C2H12N6O6S2Zn (Fdd2): theory against experiment

### Volume
| source | value | notes |
|---|---|---|
| r²SCAN+rVV10 | 10.38 Å³/atom | calculated |
| experiment | 10.60 Å³/atom | 293 K, diffraction |